Simulation summary

Calculations on Dy4VMn3B16 in Pm with DFT-r2SCAN yield a formation energy of -0.7 eV per atom.
With DFT-r2SCAN, we obtain for the tetragonal YSiF(100) surface in P4/nmm a work function of 3.1 eV.
Calculations on cubic MgCu in Pm-3m with DFT-r2SCAN yield a formation energy of -0.1 eV per atom.
Calculations on stillwellite-type LaSiBO5 in P3_1 with DFT-r2SCAN yield a share of the positive part of the expansion at 300 K that modes with a negative Grüneisen parameter cancel, by r2SCAN of 2 % and a mean linear thermal expansion at 300 K in the full quasi-harmonic approximation by r2SCAN of 3.7 10⁻⁶/K.
Calculations on hexagonal BeNiO3 in P6_3/mmc with r²SCAN+U yield a bulk modulus of 87 GPa.
Calculations on trigonal beryllium perrhenate in P-3m1 with vdW-DF3-opt2 yield a formation energy of -1.9 eV per atom.
With DFT-r2SCAN, we obtain for Fe3Al2B2 in Cmmm (remark: the magnetic order is undecided) a net magnetic moment of 0.0 μB per atom.
Calculations on orthorhombic CuAlSeS in I2_12_12_1 with DFT-r2SCAN yield a volume of 20 Å³ per atom.
With B3LYP, we obtain for orthorhombic NaAl(CN2)2 in Pnnm (remark: without LO-TO splitting) a highest zone-center phonon frequency of 2305 cm⁻¹.
Calculations on orthorhombic MgSi2O5 in Cmme with DFT-r2SCAN (remark: without LO-TO splitting) yield a highest zone-center phonon frequency of 1147 cm⁻¹.
With DFT-r2SCAN, we obtain for orthorhombic Sc7O2N5 in Immm a bulk modulus of 207 GPa.
With DFT-r2SCAN, we obtain for Be3SiO5 in P21 a net magnetic moment of 0.0 μB per atom.
Calculations on the (10-14) surface of InCr(BO3)2 in R-3 with r²SCAN+U yield an ionization potential of 6.7 eV.
Calculations on monoclinic Ag2CdSnSe3S in Cm with r²SCAN+rVV10 yield a shear modulus of 12 GPa and a Young's modulus of 33 GPa.
Experiment gives MgCd3 (P63/mmc) a volume of 21.22 Å³/atom (diffraction). Calculations on cubic MgCd3 in Pm-3m with DFT-r2SCAN yield a volume of 21 Å³ per atom.
With Boltzmann equation in r²SCAN, we obtain for cubic magnesium nitride in Ia-3 a share of the lattice thermal conductivity that is tunnelling between modes at 300 K by the Boltzmann equation in r2SCAN of 7.22 %, a ratio of the best direction's lattice thermal conductivity to the worst's at 300 K by the Boltzmann equation in r2SCAN of 1.00, a lattice thermal conductivity in its worst direction at 300 K by the Boltzmann equation in r2SCAN of 14.47 W/(m K), a mean width of the phonons, as a share of their frequency, at 300 K by the Boltzmann equation in r2SCAN of 1.07 % and a mean lattice thermal conductivity at 300 K by the Boltzmann equation in r2SCAN of 14.47 W/(m K).